{"formula": "Heusler MnRu2Si", "sg": "Fm-3m", "xc": "revPBE", "remark": "in its own antiferromagnetic order", "total magnetic moment per atom [μB/atom]": 0.00}
{"formula": "W3Eu2O12", "sg": "C2/c", "xc": "r²SCAN0", "formation enthalpy [eV/atom]": -2.62}
{"formula": "Hg3Cs2S4", "sg": "Ibam", "xc": "GGA-PBEsol", "average volume per atom [Å³ per atom]": 28.7, "measured": "volume 29.19 Å³/atom (293 K, diffraction)"}
{"formula": "BiTeI", "sg": "P3m1", "xc": "revPBE", "remark": "it relaxed far from the starting structure; the highest polar mode's", "TO(Γ) frequency [cm-1]": 142}
{"formula": "hexagonal ZnS", "xc": "vdW-DF-cx", "isotropic modulus of rigidity [GPa]": 32.3, "Young's modulus (isotropic average) [GPa]": 84.9, "isotropic Poisson's ratio": 0.314, "c11 [GPa]": 122, "c12 [GPa]": 58.7, "c13 [GPa]": 45.0, "measured": "shear modulus 33.3 GPa (single crystal), Young's modulus 87.3 GPa (single crystal), Poisson's ratio 0.31 (single crystal), C11 122 GPa (single crystal, ultrasonic), C12 59 GPa (single crystal, ultrasonic), C13 45 GPa (single crystal, ultrasonic)"}
{"formula": "rock-salt CoO", "sg": "Fm-3m", "xc": "vdW-DF3-opt2", "remark": "the mean of the levels into which its lower symmetry splits it", "TO(Γ) frequency [cm-1]": 362, "measured": "zone-centre TO phonon 349 cm⁻¹ (infrared)"}
{"formula": "RhSb3", "sg": "Im-3", "xc": "GGA-PBEsol", "formation enthalpy [eV/atom]": -0.41, "measured": "formation enthalpy -140 kJ/mol (give or take 0.022, by direct synthesis calorimetry)"}
{"formula": "CePO4", "sg": "P21/c", "xc": "rVV10", "μ_spin(Ce) [μB]": 0.94}
{"formula": "Cr2Ba3O8", "sg": "R-3m", "case": "after r2SCAN+U structural relaxation", "xc": "r²SCAN+U with independent particles and r²SCAN+U's gap, where absorption reaches 1 per μm", "theoretical opt. band gap [eV]": 0.62}
{"formula": "GaP", "xc": "LAK", "remark": "without LO-TO splitting", "highest Γ-point phonon frequency [cm-1]": 351, "measured": "highest zone-centre phonon 364.8 cm⁻¹ (far-infrared ellipsometry)"}
{"formula": "CeB4", "sg": "P4/mbm", "xc": "revTPSS", "formation enthalpy [eV/atom]": -0.66}
{"formula": "OsSb2", "sg": "Pnnm", "xc": "MS2", "length of lattice vector a [Å]": 5.962, "lattice constant b [Å]": 6.696, "c-axis length [Å]": 3.202, "measured": "a = 5.938, b = 6.696, c = 3.204 Å (298 K, diffraction, on the paper's own axes)"}
{"formula": "BaMn2As2", "sg": "I4/mmm", "xc": "vdW-DF2", "remark": "in its own antiferromagnetic order", "total magnetic moment per atom [μB/atom]": 0.00}
{"formula": "chlorargyrite (AgCl)", "case": "geometry: r2SCAN", "xc": "HSE", "theoretical band gap E_g [eV]": 2.42, "measured": "band gap 3.33 eV (approximate)"}
{"formula": "ferroelectric NbLiO3", "sg": "R3c", "xc": "r²SCAN+rVV10", "length of lattice vector a [Å]": 5.116, "c-axis length [Å]": 13.840, "measured": "a = 5.148 Å (trigonal, single crystal)"}
{"formula": "CsVO3", "sg": "Pbcm", "xc": "r²SCANh", "length of lattice vector a [Å]": 5.455, "lattice constant b [Å]": 12.291, "c-axis length [Å]": 5.767, "measured": "a = 5.393, b = 12.249, c = 5.786 Å (diffraction, on the paper's own axes)"}